DFT results

| compound | symmetry | case | theory | remark | result | measured |
|---|---|---|---|---|---|---|
| HfMoO$_5$ (hafnium molybdenum oxide) | Pm, #6 | +3% biaxial strain in the (001) plane | DFT (PBE) | - | volume 14.7 Å3/atom | - |
| rutile SnO2 | P42/mnm | +2.4% biaxial strain in the (110) plane | DFT (PBEsol) | - | theoretical band gap 0.54 eV | unstrained SnO2 (P42/mnm): band gap = 3.59 eV |
| HfWO$_2$ (hafnium tungsten oxide) | P$\bar{6}$, #174 | - | DFT (PBE) | - | ΔE$_f$ -1.40 eV/atom | - |
| VNb$_5$N$_6$ (vanadium niobium nitride) | P$\bar{6}$m2, #187 | +1% biaxial strain in the (11-20) plane | DFT (PBE) | - | out-of-plane strain normal to (11$\bar{2}$0) -0.642 % | - |
| rock-salt AlAs | Fm-3m | - | r2SCAN meta-GGA | - | volume 18.3 Å3/atom | AlAs (F-43m): volume = 22.67 Å³/atom (diffraction) |
| Sr$_2$TiRuS$_6$ (strontium titanium ruthenium sulfide) | I4/m, #87 | - | MACE-MPA-0 (machine-learned potential) | - | ΔE$_f$ -1.17 eV/atom | - |
| SnSi$_5$Ge$_6$ | P$\bar{4}$m2, #115 | +3.38% shear strain between [110] and [001] | GLLB-SC | - | hole effective mass (harmonic mean over directions) 0.134 mₑ | - |
| Hf3TiO8 | P-4m2 | - | MACE-MPA-0 (machine-learned potential) | - | volume 11.0 Å3/atom | - |
| MoSi$_2$ (molybdenum silicide) | Fm$\bar{3}$m, #225 | - | r2SCAN meta-GGA | doubtful: it includes the strain energy of another functional's geometry | relative energy vs. the P6222 polymorph 824.5 meV/atom | - |
| HfZrS4 | P-4m2 | - | RPBE | - | volume 21.2 Å3/atom | - |
| Nb$_2$SiC | P4/mmm, #123 | +1% biaxial strain in the (001) plane | DFT (PBE) | - | volume 14.4 Å3/atom | - |
| SrSi$_2$ (strontium silicide) | P4$_1$32, #213 | -4.5% biaxial strain in the (111) plane, other dimensions held | DFT (PBEsol) | - | frequency of the lowest Γ-point optical mode (negative values denote imaginary frequencies) 65.59 1/cm | - |
| InGaSSe | - | two-dimensional crystal, +2.4% uniaxial strain in its plane, at right angles to a shortest lattice vector | DFT (PBE) | doubtful | valence band maximum below the vacuum level 6.06 eV | - |
| Ag$_2$In$_2$SSe$_3$ | C2, #5 | - | PET-MAD-S 1.6 (machine-learned potential) | - | volume 26.8 Å3/atom | - |
| rocksalt VH | Fm$\bar{3}$m, #225 | - | r2SCAN meta-GGA | - | ΔE$_f$ -0.19 eV/atom | - |
| Hg2SSe | R3m | - | PET-OMat-S (machine-learned potential) | - | volume 28.9 Å3/atom | - |